First-principles data

With r2SCAN meta-GGA, we obtain for NpSn3 in P4/mmm, No. 123 a volume of 25.6 Å³/atom. As measured, NpSn3 (Pm-3m) has a volume of 24.77 Å³/atom (diffraction).

With PET-OMat-S (machine-learned potential), we obtain for Mn4Hg2S5Se in P3m1, No. 156 a volume of 24.5 Å³/atom.